Formula & Space group & System & Functional & Remark & Result & experiment \\
\hline
In2GaP3 & Imm2 & -0.8% uniaxial strain along [001] & GGA-PBEsol & - & lowest zone-center optical phonon frequency (negative if imaginary) 67.31 cm^-1 & - \\
Ag$_2$BaSe$_2$ & I4/mmm & biaxially strained by +1% in the (001) plane & SevenNet-0 (machine-learned potential) & - & lowest zone-center optical phonon frequency (negative if imaginary) 40.58 cm^-1 & - \\
alpha-Ge$_3$N$_4$ & - & biaxially strained by -2.4% in the (0001) plane & GGA-PBEsol & - & lowest zone-center optical phonon frequency (negative if imaginary) 108.1 cm^-1; orientationally averaged electronic relative permittivity ε$_r$,∞ 5.111; polarization-averaged long-wavelength refractive index 2.261; double refraction (n$_e$ − n$_o$) 0.043 & unstrained Ge3N4 (Fd-3m): refractive index = 2.4 (Brillouin scattering combined with laser ultrasonics) \\
wurtzite GaAs & P63mc & - & PBE+D3(BJ) & - & lowest zone-center optical phonon frequency (negative if imaginary) 52.19 cm^-1 & - \\
AsBaCaLuO$_6$ & F$\bar{4}$3m & - & GGA-PBE & - & lowest zone-center optical phonon frequency (negative if imaginary) -123.8 cm^-1 & - \\
Ca$_2$CdO$_5$Zn$_2$ & R3m & - & MACE-MPA-0 (machine-learned potential) & - & lowest zone-center optical phonon frequency (negative if imaginary) 30.55 cm^-1 & - \\
Ba2FeNbO6 & Pmm2 & - & PET-OMat-S (machine-learned potential) & - & lowest zone-center optical phonon frequency (negative if imaginary) -94.48 cm^-1 & - \\
4H-Ge & - & - & r²SCAN & - & lowest zone-center optical phonon frequency (negative if imaginary) 51.84 cm^-1 & - \\
SeTeW & - & sheet, ε$_{biax}$ = -2% in plane & r²SCAN+D3(BJ) & - & lowest zone-center optical phonon frequency (negative if imaginary) 142.3 cm^-1 & - \\
CSnW$_3$ & Pm$\bar{3}$m & - & SevenNet-l3i5 (machine-learned potential) & - & lowest zone-center optical phonon frequency (negative if imaginary) -50.17 cm^-1 & - \\
cinnabar (HgS) & P3$_2$21 & (0001) in-plane biaxial strain of -3%, no out-of-plane cell relaxation & PET-OMat-S+D3(BJ) (machine-learned potential) & - & lowest zone-center optical phonon frequency (negative if imaginary) 39.18 cm^-1 & - \\
ordered Ge$_{0.5}$Si$_{0.5}$S$_2$ & I$\bar{4}$ & +3% [001] uniaxial strain & PET-OMat-S (machine-learned potential) & - & lowest zone-center optical phonon frequency (negative if imaginary) 96.24 cm^-1 & - \\
ordered Sn$_{0.2}$Si$_{0.8}$ & R3m & - & GFN1-xTB (tight binding) & - & lowest zone-center optical phonon frequency (negative if imaginary) 35.27 cm^-1 & - \\
AlAs$_2$Ga$_2$N & I$\bar{4}$m2 & - & PET-MAD-S 1.6 (machine-learned potential) & - & lowest zone-center optical phonon frequency (negative if imaginary) 82.35 cm^-1 & - \\
O$_4$TiV & Pnc2 & - & MACE-MPA-0 (machine-learned potential) & - & lowest zone-center optical phonon frequency (negative if imaginary) -145.2 cm^-1 & - \\
ordered CdS$_{0.5}$Se$_{0.5}$ & P3m1 & biaxially strained by +2.25% in the (0001) plane & GGA-PBEsol & - & lowest zone-center optical phonon frequency (negative if imaginary) 38.34 cm^-1 & - \\
Sr2ZnWO6 & Fm-3m & - & PET-OMat-S (machine-learned potential) & - & lowest zone-center optical phonon frequency (negative if imaginary) -139.7 cm^-1 & - \\
HLiTe & Pmc2$_1$ & - & SevenNet-0 (machine-learned potential) & - & lowest zone-center optical phonon frequency (negative if imaginary) 40.21 cm^-1 & - \\
BiNaO$_6$Ti$_2$ & P4mm & - & PW91 & doubtful: it relaxed to a cell whose proportions differ from the given one's by over 8% & lowest zone-center optical phonon frequency (negative if imaginary) 71.98 cm^-1 & - \\
Al$_3$As$_4$B & P$\bar{4}$3m & - & GGA-PBE & - & lowest zone-center optical phonon frequency (negative if imaginary) 104.4 cm^-1 & - \\
Hf$_2$LaNaO$_6$ & Amm2 & - & SevenNet-0 (machine-learned potential) & - & lowest zone-center optical phonon frequency (negative if imaginary) -37.29 cm^-1 & - \\
RbNaPb2Br6 & P4/mmm & - & SevenNet-l3i5 (machine-learned potential) & - & lowest zone-center optical phonon frequency (negative if imaginary) -54.72 cm^-1 & - \\
α-Ti & P63/mmc & +2.4% biaxial strain in the (0001) plane, other dimensions held & GFN1-xTB (tight binding) & - & lowest zone-center optical phonon frequency (negative if imaginary) 150.0 cm^-1 & - \\
AgLu$_2$Tl & Fm$\bar{3}$m & at 6 gigapascals & GGA-PBEsol & - & lowest zone-center optical phonon frequency (negative if imaginary) 78.30 cm^-1 & - \\